KNdTe4 (P4/nbm): calculated and measured properties

Volume
- calculated, PBE: 36.22 Å³/atom
- calculated, r²SCAN+rVV10: 34.67 Å³/atom
- calculated, HSE06: 35.65 Å³/atom
- lab: 34.78 Å³/atom (diffraction)